DFT results

At the r2SCAN level, IrPdSi2 [Pmc21] shows a nearest-neighbour bond length d(Ir–Si) of 2.40 Å and a nearest-neighbour bond length d(Pd–Si) of 2.44 Å.

According to r2SCAN+U+rVV10, CsBiCuBr6 [P1] has a magnetic moment per atom of 0.11 μ_B/atom.

According to r2SCAN, HfTaMo [Amm2] has a color coordinate L* of 82, a CIELAB a* of -1, a b* value of 1 and a CIELAB chroma C* of 2.

At the r2SCAN level, HfRhPd2 [P4/mmm] shows a mean Bader basin volume V_Bader of Hf of 12.2 Å³, a mean Bader basin volume V_Bader of Rh of 16.9 Å³ and a mean Bader basin volume V_Bader of Pd of 16.4 Å³.

According to r2SCAN shifted to the HSE06 gap, Na2AgF6 [P2_1/c] has a computed onset energy in excess of the band gap Eg of 0.31 eV, an absorption threshold for vertical transitions at α = 10 μm⁻¹ of 3.86 eV, an α_direct at λ = 589 nm of 0.00 per μm and an ideal solar conversion efficiency of a 0.5 micron thick PV cell without phonon-assisted absorption of 4.1 %.

At the r2SCAN+rVV10 level, MnGaSn2S5 [Cmc2_1] shows an elastic constant C44 of 17.9 GPa, an elastic constant C55 of 21.5 GPa and an elastic constant C66 of 21.1 GPa.

According to r2SCAN+rVV10, Rb2AgCdCl5 [Cmc2_1] has a distance to the convex hull of 25 meV/atom, an E_coh of 3.07 eV/atom and a density of 3.84 g/cm^3.

At the r2SCAN level, NaAgZnF4 [Imma] shows a mean Bader basin volume V_Bader of Na of 8.1 Å³, a mean Bader basin volume V_Bader of Ag of 23.7 Å³, a mean Bader basin volume V_Bader of Zn of 8.7 Å³ and a mean Bader basin volume V_Bader of F of 14.6 Å³.

According to r2SCAN, SrCa2Pd8Pt [R-3m] has an unsigned quadrupole coupling constant (QCC) of Ca of 0.600 MHz and a highest nuclear quadrupole resonance frequency of calcium of 0.129 MHz.

At the r2SCAN level, LaY3V4O16 [C222] shows a bulk modulus divided by modulus of rigidity of 2.77, a speed of sound (longitudinal) of 6.71 km s⁻¹, a transverse wave speed cT of 3.31 km s⁻¹, a vm of 3.72 km s⁻¹, a T_Debye of 462 K and a lower limit of lattice thermal conductivity of 1.3 W/m-K.

At the r2SCAN level, K2CeTeO6 [Fm-3m] shows a mean Bader basin volume V_Bader of K of 17.2 Å³, a mean Bader basin volume V_Bader of Ce of 15.4 Å³, a mean Bader basin volume V_Bader of Te of 8.5 Å³ and a mean Bader basin volume V_Bader of O of 14.3 Å³.

According to r2SCAN, W2Ga3Al4 [C2/m] has a cell volume per atom of 15.0 Å³/atom.

At the r2SCAN level, Nb2Mn3Ni [P63/mmc] shows a per-atom electron population of the occupied Nb(4d) states of 4.4, an occupied Nb 4d band center relative to the Fermi level of -2.15 eV, a per-atom electron population of the occupied Mn(3d) states of 5.7, an occupied Mn 3d band center relative to the Fermi level of -2.75 eV, a per-atom electron population of the occupied Ni(3d) states of 8.7 and an occupied Ni 3d band center relative to the Fermi level of -2.62 eV.

According to r2SCAN, Sc3Cu4Ge2Si2 [Immm] has a ⟨q_Bader⟩(Sc) of 1.57 e, a ⟨q_Bader⟩(Cu) of -0.32 e, a ⟨q_Bader⟩(Ge) of -0.70 e and a ⟨q_Bader⟩(Si) of -1.01 e.

At the r2SCAN level, Hf4AuGaC2 [P-6m2] shows a per-atom electron population of the occupied Ga(4p) states of 2.2, an occupied Ga 4p band center relative to the Fermi level of -2.20 eV, a per-atom electron population of the occupied C(2p) states of 3.3 and an occupied C 2p band center relative to the Fermi level of -3.50 eV.

According to r2SCAN, Ag4BrClF2 [Pmmn] has an electron effective mass along a of 0.36 m₀, an electron effective mass along [001] of 0.40 m₀ and a me*[010] of 0.55 m₀.

At the r2SCAN level, Y2PdCu3 [Fmmm] shows a bare intraband plasma frequency ħω_p of 4.75 eV, a minimum principal-axis bare plasma energy ħω_p,min of 4.04 eV, a lowest plasmon energy of 11.86 eV, a localized surface plasmon resonance quality factor −ε1/ε2 at 633 nm of 0.98, a percentage of solar radiation absorbed by an opaque slab of 34 % and a visible transmittance T_vis at a film thickness of 10 nm of 42 %.

According to r2SCAN, Sc6Co5Ru [Immm] has a magnetic moment per atom of 0.00 μ_B/atom.

At the r2SCAN + SOC level, K2U3Te4O18 [P-1] shows a r²SCAN energy gap with spin-orbit interaction of 1.85 eV.

According to r2SCAN+rVV10, PbO [Pnma] has a cell volume per atom of 18.8 Å³/atom. Experimentally, PbO (P4/nmm) has a volume of 19.84 Å³/atom (diffraction).

According to r2SCAN, Sc4CoAu [C2/c] has a plasma frequency of 2.05 eV, a Fermi-surface rms average of vF of 1.96 ×10⁵ m/s, a resistivity–mean free path product (ρλ) of 24.7 ×10⁻¹⁶ Ω m², a ħω_p,min of 1.87 eV, a maximum plasma frequency of 2.25 eV and a ρ × λ (best axis) of 21.3 ×10⁻¹⁶ Ω m².

At the r2SCAN level, Rh2IrSe6 [C2/m] (remark: metallic, and in good metals electrons carry most of the heat) shows a bulk modulus divided by modulus of rigidity of 1.90, a speed of sound (longitudinal) of 4.72 km s⁻¹, a transverse wave speed cT of 2.62 km s⁻¹, a vm of 2.92 km s⁻¹, a T_Debye of 324 K and a lower limit of lattice thermal conductivity of 0.77 W/m-K.

According to r2SCAN+rVV10, Ca3AlP3 [P-1] has a ⟨q_Bader⟩(Ca) of 1.44 e, a ⟨q_Bader⟩(Al) of 2.14 e and a ⟨q_Bader⟩(P) of -2.15 e.

According to r2SCAN shifted to the HSE06 gap, Ca2HgO2Br2 [C2/m] has an absorption threshold for vertical transitions at α = 1 μm⁻¹ of 4.69 eV, a computed onset energy in excess of the band gap Eg of 0.47 eV, an absorption threshold for vertical transitions at α = 10 μm⁻¹ of 5.12 eV, an α_direct at λ = 589 nm of 0.00 per μm and an ideal solar conversion efficiency of a 0.5 micron thick PV cell without phonon-assisted absorption of 0.0 %.